Crystal  Symmetry  System  Method  Remark  Result  experiment
ordered In0.5Al0.5P0.5As0.5  R3m, no. 160  -  PBEsol  without LO-TO splitting  highest zone-center phonon frequency 378 cm-1  -
Ca1 Cr1 O4  I4_1/amd, no. 141  -  PBE  -  lowest optical phonon at the zone centre (negative if imaginary) 76.35 cm⁻¹; mean electronic relative permittivity 3.553; long-wavelength refractive index (mean over directions) 1.885; birefringence (extraordinary less ordinary index) 0.116  -
Ge5Si3  Cm  +3% biaxial strain in the (001) plane  LDA  -  energy relative to the unstrained cell 18.64 meV/atom; mean in-plane stress, positive in tension 4.432 GPa  -
Ni3CuIn2  P-6m2  -  PBEsol  -  density of states within about 0.2 eV of the Fermi level 0.523 states/eV per atom  -
dhcp Al  P6_3/mmc, no. 194  +1.5% shear strain between [1-100] and [11-20]  PBE  without LO-TO splitting  highest zone-center phonon frequency 314 cm-1  -
NiAs-type MoN  P6_3/mmc, no. 194  +4.5% shear strain between [1-100] and [11-20]  MACE-MPA-0 (machine-learned potential)  -  energy relative to the unstrained cell 12.08 meV/atom; shear stress 8.590 GPa  -
Cr1 Fe1 O3  R-3, no. 148  +2.4% uniaxial strain along [0001]  PBE  doubtful: the gap is so narrow that the bands may be crossed or inverted  calculated band gap 0.04 eV  unstrained Cr1 Fe1 O3 (alloy, R-3c): band gap = 1.67 eV (diffuse reflectance at room temperature)
Al2 Ga3 In1 N6  Cm, no. 8  +1% uniaxial strain along [100]  PBEsol  -  volume 11.8 Å³/atom  -
Ni1 Pt1  Pmmn, no. 59  -  r2SCAN  doubtful  mean Fermi velocity 3.283 10⁵ m/s  -
ordered Cd0.2Zn0.8S0.6Se0.4  R3m, no. 160  -  r²SCAN+D4  -  mean electron effective mass 0.17 m_e  -
Cr1 La2 O6  I-42m, no. 121  -1% biaxial strain in the (001) plane  PBE  -  energy relative to the unstrained cell 1.407 meV/atom; mean in-plane stress, positive in tension -1.259 GPa  -
ordered Sb0.5P0.5AsGa  Imm2, no. 44  -  PBE  without LO-TO splitting  highest zone-center phonon frequency 293 cm-1  -
Fe5 Ni3 Pt2  P4/mmm, no. 123  -0.5% biaxial strain in the (001) plane  WC  -  net magnetic moment 1.59 μB/atom  -
O8 Ta3 W1  Pmmm, no. 47  -  LAK  -  calculated band gap 0.00 eV  -
Bi6 Li1 Se8  R-3, no. 148  -  PET-OMAD-S (machine-learned potential)  -  lowest optical phonon at the zone centre (negative if imaginary) 32.58 cm⁻¹  -
β-Nb2N  -  -3.6% biaxial strain in the (0001) plane  PET-OMat-S (machine-learned potential)  -  energy relative to the unstrained cell 35.19 meV/atom; mean in-plane stress, positive in tension -12.11 GPa  -
In3GaSe2S2  P3m1  -3% biaxial strain in the (0001) plane, other dimensions held  PBE+D3(BJ)  -  mean electron effective mass 0.13 m_e  -
rock-salt SiC  Fm-3m  -  LDA  without LO-TO splitting  highest zone-center phonon frequency 426 cm-1  SiC (3C (zinc blende), F-43m): highest zone-centre phonon = 797.5 cm⁻¹ (292 K, FTIR reflectance)
Sn3SSe5  P3m1  -  PBE+D3(BJ)  -  calculated smallest direct gap 0.809 eV  Sn3SSe5 (alloy, P-3m1): optical gap = 1.41 eV (300 K, piezoreflectance)
Ge1 Sb2 Se1 Te3  -  nanosheet  PBEsol  doubtful: the gap is so narrow that the bands may be inverted  mean electron effective mass 0.09 m_e  -
hcp Hf  -  -  r2SCAN  without LO-TO splitting  highest zone-center phonon frequency 94 cm-1  -
Co2 Fe1 Si1  Fm-3m, no. 225  -  WC  -  net magnetic moment 1.30 μB/atom  saturation moment per atom = 1.468 μB
GaAl5As6  Cm  -  PBEsol  -  hole mass (harmonic mean over directions) 0.204 m_e  -
MgCd2ZnTe4  Pmmm  at 3 GPa  PBEsol+D3(BJ)+U  -  density of states within about 0.2 eV of the Fermi level 0.359 states/eV per atom  -
anatase TiO2  I4_1/amd, no. 141  at 2 GPa  HSE06  -  calculated band gap 3.56 eV  TiO2 (anatase, I41/amd) at ambient pressure: band gap = 3.23 eV
Br2 Mn1  -  nanosheet  PBE  -  mean distance to the nearest neighbour 2.704 Å; height between the outermost atoms 3.020 Å; lattice constant a 3.886 Å; mean distance from the Br site to its 3 nearest neighbours 2.704 Å  -
ordered Ge0.5Si0.5C  R3m, no. 160  -0.5% biaxial strain in the (11-20) plane  PBEsol  -  volume 11.0 Å³/atom  -
alpha-Ga4GeO8  -  +2% biaxial strain in the (010) plane  PBE+D3  -  calculated smallest direct gap 2.009 eV  -
Al1 In1 Se2 Te1  Cm, no. 8  -0.75% uniaxial strain along [100]  PBE+D3(BJ)  -  lattice constant a 6.776 Å; lattice constant b 3.882 Å; lattice constant c 9.642 Å; density 5.596 g/cm³; mean distance to the nearest neighbour 2.618 Å; shortest distance from Te to its first shell of neighbours 2.830 Å  -
β-HgS  F-43m  -  r²SCAN+D4  -  volume 25.9 Å³/atom  volume = 25.05 Å³/atom (diffraction)
Ge7 Pb5  C2, no. 5  -  PBEsol  -  calculated band gap 0.00 eV  -
Li2 O1 Se1 Zn1  P4/mmm, no. 123  -1.2% uniaxial strain along [100]  PBE+U  -  energy relative to the unstrained cell 0.610 meV/atom; uniaxial stress, positive in tension -1.273 GPa  -